First-principles data

## BiInAsP (R3m, rhombohedral), 1/1 SL
r2SCAN meta-GGA results
remark: doubtful: it includes the strain energy of another functional's geometry
E_form: 0.06 eV atom⁻¹

## Co2AgSn (P4/mmm)
MS0 results
mean density of states in a window of roughly ±0.4 eV centred on E_F: 0.612 states/eV per atom
spin polarization near E_F: -40.97 %
highest spin moment of any atom: 1.516 μ_B

## Ti2Nb2C3 (C2/m, monoclinic)
DFT-LDA results
mean density of states in a window of roughly ±0.4 eV centred on E_F: 0.404 states/eV per atom

## BaSb2 (P21/m)
MS-PBEl results
calculated E_g: 0.00 eV

## Mn2Fe4SnSi (P4/nmm, tetragonal), 2/2 SL
DFT (PBEsol) results
mass density: 8.586 g/cm^3
mean NN distance: 2.431 Å
unit-cell parameter a: 3.962 Å
c lattice constant: 11.83 Å
Si–neighbour distance averaged over the 8 closest atoms: 2.386 Å
Sn–neighbour distance averaged over the 8 closest atoms: 2.564 Å

## BaSrCaMg (Pm, monoclinic), 2/2 SL
r2SCAN meta-GGA results
bulk modulus B_0: 15 GPa

## BaSbO3 (C2/m, monoclinic)
DFT (PBEsol) results
atomic volume: 15.1 A^3/atom

## Ti2Cu5Ni5 (Pmma, orthorhombic), 2/2 SL
r2SCAN meta-GGA results
mass density: 8.408 g/cm^3
mean NN distance: 2.463 Å
unit-cell parameter a: 10.74 Å
lattice parameter b: 3.641 Å
c lattice constant: 7.139 Å
Ni–neighbour distance averaged over the 12 closest atoms: 2.523 Å

## CdHgRu4P2 (Amm2, orthorhombic), 1/1 SL
PET-OMat-S (machine-learned potential) results
bulk modulus B_0: 140 GPa

## ordered Zr2Si0.5Ge0.5 (P4/nbm, tetragonal), 1/1 SL
HSE06 hybrid DFT results
E_form: -0.86 eV atom⁻¹

## FeSi2 (P4/mmm)
PET-OMat-S (machine-learned potential) results
E_form: -0.39 eV atom⁻¹
observed: formation enthalpy -77.8 kJ/mol, or -0.269 eV/atom (tetragonal)

## MoCoRhAl3 (P4/mmm), 1 + 1 superlattice
SevenNet-l3i5 (machine-learned potential) results
remark: doubtful: it relaxed to a cell whose proportions differ from the given one's by over 8%
Hill-averaged shear modulus G_H: 52.83 GPa
E_Hill: 144.9 GPa
C11: 277.7 GPa
C12: 104.8 GPa
C13: 171.1 GPa
C33: 238.8 GPa

## ordered Zr0.5Ti0.5Ge (Pmma, orthorhombic)
DFT-LDA results
E_form: -0.60 eV atom⁻¹

## TmAl3 (Pm-3m, cubic)
HSE06 hybrid DFT results
magnetic moment per atom: 0.26 μB/atom

## SrCaO2 (P-3m1), 3 + 3 superlattice
HSE06 hybrid DFT results
atomic volume: 15.5 A^3/atom

## SrLaCo (Cmcm, orthorhombic)
r2SCAN meta-GGA results
atomic volume: 33.7 A^3/atom

## dinickel nitride (Pnnm, orthorhombic)
MGGAC results
mean density of states in a window of roughly ±0.4 eV centred on E_F: 0.868 states/eV per atom

## ZrTaV4 (F-43m, cubic), 1/1 SL
vdW-DF3-opt1 results
mean density of states in a window of roughly ±0.4 eV centred on E_F: 1.467 states/eV per atom
Hill-averaged shear modulus G_H: 17.98 GPa
E_Hill: 52.20 GPa
highest Γ-point phonon frequency of the simulation cell: 314.9 1/cm
ν (Hill average): 0.452
polycrystalline longitudinal sound velocity: 4.857 km s⁻¹

## VCoSiGe (P2_1/m, monoclinic), 2/2 SL
HISS results
mean density of states in a window of roughly ±0.4 eV centred on E_F: 0.295 states/eV per atom

## Hf3Al (Pmmn)
r2SCAN meta-GGA results
mass density: 11.47 g/cm^3
mean NN distance: 2.974 Å
unit-cell parameter a: 4.985 Å
lattice parameter b: 5.957 Å
c lattice constant: 5.485 Å
Hf–neighbour distance averaged over the 12 closest atoms: 3.072 Å

## K2TiCl5 (P4/mmm, tetragonal)
MACE-MPA-0 (machine-learned potential) results
atomic volume: 30.1 A^3/atom

## ST12 elemental silicon
DFT-LDA results
atomic volume: 17.7 A^3/atom
observed: Si (Fd-3m): volume 20.02 Å³/atom (298 K, diffraction)

## Hf2ZrTaW4Si4 (Amm2, orthorhombic), 1/1 SL
PET-OMat-S (machine-learned potential) results
E_form: -0.39 eV atom⁻¹

## Sc3TiNiPt (Pmma, orthorhombic), 2/2 SL
DFT (PBEsol) results
mean density of states in a window of roughly ±0.4 eV centred on E_F: 0.963 states/eV per atom